- Li2MgS2 (space group P-3m1): r2SCAN+rVV10 cell volume per atom 16 Å3/atom
- cubic K2Pb2O3 (space group I213): DFT (r2SCAN) cell volume per atom 22 Å3/atom; vs experiment: volume 21.31 Å³/atom (diffraction)